How well do first-principles methods describe C6H18B3Cl6N3Si3 (R3c)?

### Volume
| source | value | notes |
|---|---|---|
| measured | 13.68 Å³/atom | diffraction |
| SevenNet-0+D3(BJ) (machine-learned potential) | 11.98 Å³/atom | calculated |
| r2SCAN+D3(BJ) | 12.72 Å³/atom | calculated |
| r2SCAN+rVV10 | 12.59 Å³/atom | calculated |
| HSE06+D3(BJ) | 12.78 Å³/atom | calculated |
| DFT-LDA | 11.74 Å³/atom | calculated |
| rVV10 | 12.61 Å³/atom | calculated |

### Lattice constant a
| source | value | notes |
|---|---|---|
| measured | 17.138 Å | diffraction |
| r2SCAN+D3(BJ) | 16.8 Å | calculated |

### Lattice constant c
| source | value | notes |
|---|---|---|
| measured | 12.587 Å | diffraction |
| r2SCAN+D3(BJ) | 12.19 Å | calculated |